Computed values

r2SCAN+rVV10 predicts that Zr2SnSb3 (Pmc21) has a formation energy of -0.64 eV per atom.
r2SCAN meta-GGA gives K2AgPS4 (I-4) (gap: HSE06, wavelength: 1064, thickness: 500) a theoretical Kane energy parameter of the lowest vertical band-to-band transition of 0.18 eV.
r2SCAN meta-GGA gives PbGeS3 (Pnma) a density of 5.65 g/cm^3, a decomposition energy (negative if stable) of 146 meV per atom and a cohesive energy of 3.51 eV per atom. In experiments on PbGeS3 (monoclinic, P21/c), the density is 5.05 g/cm³.
r2SCAN meta-GGA predicts that LaGe3 (R-3m) has a highest Γ-point phonon frequency without LO–TO splitting of 218 1/cm and a frequency of the lowest-lying optical mode of -32 1/cm.
HSE06 hybrid DFT predicts that Hg2SnF6 (I4/mmm) has a theoretical band gap of 1.14 eV.
PBEsol+DMFT at 600 K, paramagnetic gives NiO (Fm-3m) (double counting: following, kelvin: 600) a DMFT bandgap E_g in the PM phase of 4.3 eV, a DMFT long-time local moment along one axis in the paramagnetic state, maximum over sites of 1.9 μB and a maximum DMFT instantaneous local moment √⟨m_z²⟩ of 1.91 μB. In experiments on NiO (Fm-3m), the band gap is 3.6 eV.
DFT-LDA predicts that NbTe (Fm-3m) has a net magnetization of 0.00 μB/atom.
the Bethe-Salpeter equation (on r2SCAN's bands) predicts that ThNF (R-3m) has an exciton singlet–triplet splitting of 49.5 meV and a BSE binding energy of the lowest singlet exciton of 0.521 eV.
rev-vdW-DF2 gives PbGeBr2Cl2 (P1) a net magnetization of 0.00 μB/atom.
HSE06 hybrid DFT gives KNbOCl4 (C2) a theoretical smallest direct gap of 3.69 eV.
HSE06 hybrid DFT predicts that Li4SrP2 (P63/mmc) has a theoretical smallest direct gap of 2.30 eV.
r2SCAN meta-GGA predicts that TaBO4 (I41/a) (remark: without LO-TO splitting) has a highest Γ-point phonon frequency of 891 1/cm.
r2SCAN+rVV10 predicts that Lu4ReTe2 (I4/mcm) has a degree of current spin polarization (negative when minority-spin dominated) of 0.0 %, an rms group velocity of electrons at the Fermi energy of 3.74 10⁵ m/s, a minimum plasma energy ħω_p over all directions of 0.88 eV, a product of bulk resistivity and electron mean free path of 33.8 10⁻¹⁶ Ω m², a resistivity × electron MFP, best axis of 12.7 10⁻¹⁶ Ω m² and a resistivity scaling figure of merit ρ_0 × λ (worst axis) of 203.1 10⁻¹⁶ Ω m².
r2SCAN meta-GGA gives TaNiPt2 (P21) a degree of current spin polarization (negative when minority-spin dominated) of 0.0 %, a minimum plasma energy ħω_p over all directions of 1.89 eV, an intraband plasma frequency maximised over crystal directions of 3.09 eV, a product of bulk resistivity and electron mean free path of 25.1 10⁻¹⁶ Ω m², a resistivity × electron MFP, best axis of 17.6 10⁻¹⁶ Ω m² and a resistivity scaling figure of merit ρ_0 × λ (worst axis) of 45.6 10⁻¹⁶ Ω m².
r2SCAN meta-GGA predicts that CaSiO3 (Cmcm) has an average volume per atom of 13.2 A^3/atom. Measurements on CaSiO3 (P-1) find a volume of 13.26 Å³/atom (diffraction).
r2SCAN meta-GGA gives SrPdF4 (I4/mcm) a wave-like tunneling fraction of the lattice thermal conductivity at 300 K from the Boltzmann transport equation with r2SCAN of 5 %, a max-to-min anisotropy ratio of the phonon thermal conductivity at 300 K from r²SCAN BTE calculations of 1.30, a lowest principal lattice thermal conductivity at 300 K from the phonon Boltzmann equation with r2SCAN force constants of 4.87 W/mK, a mode-averaged phonon linewidth normalized by frequency at 300 K with the r2SCAN meta-GGA of 2.9 %, a κ_L along the highest-κ direction at 300 K (r2SCAN, BTE) of 6.35 W/mK and a Λ at κ_cum/κ_L = 0.5 (r2SCAN phonon BTE, 300 K) of 37.8 nm.
r2SCAN+rVV10 gives BiThTe (I4/mmm) a theoretical band gap of 0.00 eV.
r2SCAN meta-GGA predicts that baddeleyite-type TiO2 (P21/c) (temperature: 300) has a κ_L along the highest-κ direction at 300 K (r2SCAN, BTE) of 10.10 W/mK, an isotopically pure average lattice thermal conductivity at 300 K (r2SCAN, BTE) of 9.63 W/mK, a fractional four-phonon contribution to the inverse lifetime of heat-carrying phonons at 300 K from Boltzmann transport theory at the r2SCAN level of 4 % and a Λ at κ_cum/κ_L = 0.5 (r2SCAN phonon BTE, 300 K) of 12.9 nm.
the Bethe-Salpeter equation (on r2SCAN's bands) predicts that Cs2TeO3 (P321) has a BSE binding energy of the lowest singlet exciton of 1.660 eV, a splitting between the lowest singlet and the lowest bright exciton of 0.000 meV, a total oscillator strength per unit volume of the lowest-energy bright exciton of 0.56 per nm³ and an exciton singlet–triplet splitting of 731.2 meV.
r2SCAN meta-GGA predicts that Li6GeSi2O9 (Cmc21) has an average volume per atom of 10.0 A^3/atom.
r2SCAN+rVV10 gives BaPd2P4 (I4/mmm) an average volume per atom of 19.7 A^3/atom.
DFT (PBE) predicts that LiBaAu (P-6m2) (wavelength: 530, thickness: 10) has a minimum plasma energy over polarizations of 2.89 eV, a transparency bandwidth above the lowest plasmon energy of 0.27 eV, a reflectance at 530 nm of 72 %, a Q_LSP (−ε′/ε″) at 530 nm of 1.55, a lightness in CIE L*a*b* colour space of 88 and a CIE a* of 1.
HSE06 hybrid DFT predicts that AgScCr2O8·2H2O (P-1) has a theoretical band gap of 2.70 eV.
r2SCAN meta-GGA gives PdSb2 (Pnnm) a flat-surface absorptance averaged over the solar spectrum of 40 %, a Q_LSP (−ε′/ε″) at 555 nm of 0.00, a reflectance at 555 nm of 60 %, a visible light transmission (VLT) at 10 nm film thickness of 13 % and a 555 nm reflectivity contrast between light polarizations of 1 points.